DFT results

SnZnCu2S4 (space group I-4) / r2SCAN+rVV10, corrected for spin-orbit coupling / calculated E_gap 0.48 eV
carobbiite (KF) / DFT (r2SCAN) / highest Γ-point phonon frequency including LO-TO splitting 321 cm⁻¹ / zone-centre longitudinal optic mode frequency 321 cm⁻¹; vs lab value: zone-centre LO phonon 324 cm⁻¹
Cs2AgF4 (space group Cmce) / revPBE / unit-cell edge length a 14.664 angstrom / b 6.887 angstrom / cell length c 6.887 angstrom
Tl2Hg3Te4 (space group C2/c) / rVV10 / formation enthalpy -0.15 eV/atom
CdCu2SiS4 (space group Pmn21) / vdW-DF3-opt2 / unit-cell edge length a 7.612 angstrom / b 6.442 angstrom / cell length c 6.251 angstrom; vs lab value: a = 7.6, b = 6.48, c = 6.25 Å (diffraction, on the paper's own axes)
Tl2S (space group R3), on the r2SCAN+rVV10 structure / hybrid DFT (HSE06) / calculated E_gap 1.38 eV; vs lab value: band gap 1.12 eV (anti-CdI2-type superstructure, optical absorption)
luberoite (Pt5Se4) / SCAN / unit-cell edge length a 6.534 angstrom / b 4.639 angstrom / cell length c 11.116 angstrom / beta 101.32 °; vs lab value: a = 6.577, b = 4.61, c = 11.122 Å (X-ray diffraction, on the paper's own axes)
Ga4Mn (space group Im-3m) / optB88-vdW / longitudinal acoustic velocity (v_L) 5.15 km s⁻¹ / transverse sound velocity 3.11 km s⁻¹ / Debye temperature 393 K; vs lab value: Debye temperature 389 K (cubic PtHg4 type, calorimetric, relaxation calorimetry)
RhTi (space group P4/mmm) / BEEF-vdW / unit-cell edge length a 2.976 angstrom / cell length c 3.412 angstrom; vs lab value: a = 4.173 Å (CuAu type)
bcc V / DFT (r2SCAN) / unit-cell edge length a 2.982 angstrom; vs lab value: a = 3.024 Å (bcc, 298 K, average of selected determinations)
orthorhombic HfPbO3 (space group Pbam) / DFT (r2SCAN) / cell volume per atom 14.1 Å^3/atom; vs lab value: volume 14.12 Å³/atom (diffraction)
alpha-MnAs / r2SCAN+rVV10 / μ_spin(Mn) 3.68 μB / μ_spin(As) 0.17 μB; vs lab value: ordered moment 3.4 μB (NiAs type, for Mn), ordered moment 0.23 μB (NiAs type, for As, antiparallel to Mn moment, ferromagnetic state, neutron diffraction)
chalcopyrite CuGaSe2 (space group I-42d), on the r2SCAN structure / hybrid DFT (HSE06) / calculated E_gap 1.31 eV; vs lab value: band gap 1.67 eV (chalcopyrite, direct)
CsCl-type CoZr / PBE0 / μ_spin(Zr) 0.38 μB / μ_spin(Co) 1.81 μB
rock-salt CaTe (space group Fm-3m) / DFT (PBEsol) / calculated E_g^dir 2.50 eV
α-CsCl (space group Pm-3m) / optB86b-vdW / cell volume per atom 34.2 Å^3/atom; vs lab value: volume 35.04 Å³/atom (diffraction)